[r2SCAN] tetragonal Sn₂Pd₄Ca in P4₂/mnm, (100) surface plane: work function = 3.29 eV
[r2SCAN] orthorhombic Al₄CdSb₄S in Imm2, elements: metals: energy of the cheapest swap of two unlike atoms = 0.60 eV
[r2SCAN] tetragonal Ga₂MnTi in I4/mmm: energy of formation = -0.29 eV/atom
[G0W0@r2SCAN (with r2SCAN's spin-orbit coupling added)] rhombohedral Ga₂Sr₃O₆ in R3̄: theoretical least direct gap by G0W0 with spin-orbit coupling = 5.30 eV, theoretical excess of the least direct gap over the band gap by G0W0 with spin-orbit coupling = 0.00 eV
[rev-vdW-DF2] trigonal ZnCu₂ in P3̄m1: volume = 12.5 Å³/atom
[HSE06] defect chalcopyrite zinc indium telluride: theoretical band gap = 1.69 eV; vs lab value: band gap 1.4 eV (indirect, photoconductivity)
[r2SCAN] thiospinel Ir₂CuS₄ in Fd3̄m: volume = 17.1 Å³/atom; vs lab value: volume 17.05 Å³/atom (295 K, diffraction)
[HSE06] Sb2TeS2 in R3m: theoretical band gap = 0.90 eV
[r2SCAN] orthorhombic Sn₂U in Cmmm: mean energy of a set of vacancies = 1.32 eV
[a search for surface states (r2SCAN)] rhombohedral InScO₃ in R3̄ (remark: may differ on a face or cut of like energy): theoretical reach of empty surface states into the gap = 0.26 eV, theoretical reach of filled surface states into the gap = 0.33 eV, theoretical part of the gap that surface states fill = 0.58 eV
[HSE06] tetragonal In₂MnHg₄Te₈ in I4̄m2: theoretical band gap = 1.17 eV
[r2SCAN] Y2FeGe4 in Amm2: theoretical band gap = 0.00 eV